Computed values

According to PBE+D3(BJ), BiSbSe3 (Cm) has a ΔEf of -0.33 eV/atom.

At the GGA-PBE level, MgHfO3 (magnesium hafnate) (R3c, No. 161) shows a ΔEf of -3.22 eV/atom.

At the GGA-PBE level, Mn2PdCo (Pmmm) (remark: not the ground state; doubtful: it includes the strain energy of another functional's geometry) shows a ΔEf of 0.28 eV/atom.

According to GGA-PBE, ordered SnSe1.2Te0.8 (P3m1, No. 156) (remark: doubtful: it includes the strain energy of another functional's geometry) has a ΔEf of -0.20 eV/atom.

According to r²SCAN, Hg3S2Se (P3m1, No. 156) has a ΔEf of -0.23 eV/atom.

According to GGA-PBE, cubic potassium metatantalate (remark: doubtful: it includes the strain energy of another functional's geometry) has a ΔEf of -2.66 eV/atom. When it is measured, the formation enthalpy is -1408 kJ/mol (perovskite, powder, calorimetry).

According to MACE-MPA-0 (machine-learned potential), In2AlP2As (P3m1) has a ΔEf of -0.32 eV/atom.

According to GGA-PBE, ordered Sn0.25Ge0.75Se (Pm, No. 6) (remark: doubtful: it includes the strain energy of another functional's geometry) has a ΔEf of -0.27 eV/atom.

According to GGA-PBEsol, LaMnAu2 (P4/mmm, No. 123) has a ΔEf of -0.31 eV/atom.

According to GGA-PBEsol, CoGe (cobalt monogermanide) (R-3m, No. 166) has a ΔEf of -0.09 eV/atom.

According to r²SCAN, CuGaSeTe (I2_12_12_1, No. 24) has a ΔEf of -0.44 eV/atom.

At the MS2 level, ordered Cs3P0.5As0.5 (P-6m2, No. 187) (remark: doubtful: it includes the strain energy of another functional's geometry) shows a ΔEf of -0.24 eV/atom.